Calculated properties

crystal & symmetry & system & method & remark & theoretical band gap [eV] & measured \\
\hline
Sc2In2AlN5 & R-3m & - & optB88-vdW & - & 1.4 & - \\
triclinic Ag₄S₃O₃ & P1 & -2% equibiaxial strain in (100) & HSE06 & - & 1.0 & - \\
trigonal VMoS₂Se₂ & P3m1 & - & PBEsol+SOC & - & 0.0 & - \\
Li2CsI3 & P-4m2 & at 4 GPa & PBEsol+D3(BJ) & - & 3.8 & - \\
rhombohedral Ga₃B₂As₅ & R3m & - & M06-SX & - & 1.0 & - \\
monoclinic barium strontium silver selenide Ba₃SrAg₄Se₆ & Cm & biaxially strained by -1.5% in the (100) plane, cell otherwise fixed & HSE06 & - & 2.0 & - \\
monoclinic Ga₂Zn₃Pd₃Ba₃Si & Cm & - & HSE06 & - & 0.0 & - \\
Mg3PtGa3Ge2 & P-62m & - & HISS & - & 0.0 & - \\
tetragonal potassium aluminum sulfide KAlS₂ & I4̄2d & at the lattice parameters of KAlSe₂ & LDA & - & 3.0 & - \\
ZnTi₂N MAX phase & - & +2.4% uniaxial deformation along [11̄00] & HSE06 & - & 0.0 & - \\
Hf2InN & R3m & - & MS-B86bl & - & 0.0 & - \\
SiP & I4mm & - & optB88-vdW & - & 0.0 & SiP (Cmc21): band gap 1.71 eV \\
cubic Cs₃OI & Pm3̄m & - & LDA & - & 0.3 & - \\
monoclinic HgZnTeSe & Cm & - & B1WC & - & 0.6 & - \\
orthorhombic TaNb₃AsBi₃ & Pmm2 & -2.4% uniaxial deformation along [010] & HISS & - & 0.0 & - \\
MgAl2Se4 & R-3m & - & r²SCAN+D3(BJ) & - & 1.8 & - \\
SrSnP2O8 & C2/m & - & HSE06 & - & 5.8 & SrSnP2O8 (phase not stated): optical gap 3.76 eV (UV absorption edge, UV-Vis absorption) \\
trigonal cadmium tin selenide CdSnSe & P3m1 & - & HSEsol & - & 0.0 & - \\
Ta2NbVN4 & P4mm & - & HSE06 & not the ground state; doubtful & 0.0 & - \\
tetragonal strontium cobalt gallium germanide Sr₂Co₂GaGe & P4mm & at the lattice parameters of Sr₂Ir₂GaGe & HSE06 & - & 0.0 & - \\
orthorhombic YTeBr & Pmmn & biaxially strained by +2% in the (001) plane, cell otherwise fixed & evGW0@PBEsol & - & 2.7 & - \\
tetragonal strontium ruthenium rhodium germanide Sr₂RuRhGe₂ & P4̄m2 & - & r²SCAN-L & - & 0.0 & - \\
orthorhombic ordered Hf₀.₅Zr₀.₅O₂ & Pmn2₁ & - & DD-RSH-CAM+SOC & - & 5.5 & - \\
tetragonal GaInB₂N₄ & I4̄2m & +1.6% equibiaxial strain in (110) & r²SCAN & - & 2.0 & - \\
Sc3Pt2Au & P4/mmm & - & GGA-PBEsol & - & 0.0 & - \\
InGaSe2 & R3m & on the lattice of InAlSe2 & GGA-PBEsol & - & 0.0 & - \\
orthorhombic ordered Rb₀.₅Li₀.₅I & Cmcm & - & B3PW91 & - & 5.2 & - \\
InGaZnO4 & R3m & -0.5% biaxial strain in the (10-10) plane & HSE06 & - & 3.0 & unstrained InGaZnO4 (phase not stated): band gap 3.4 eV \\
rhombohedral Sn₂Pb₃SeTe₄ & R3̄m & - & HSE06 & - & 0.6 & - \\
trigonal Ba-Ca-Au-Ag compound BaCaAu₂Ag₂ & P3̄m1 & at a pressure of 4 GPa & MS-B86bl & - & 0.0 & - \\
rhombohedral strontium nickel fluoride SrNiF₆ & R3̄m & -4.5% equibiaxial strain in (112̄0) & HSE06 & - & 3.8 & - \\
TiMn2O6 & P-31m & - & HSE06 & not the ground state & 2.7 & - \\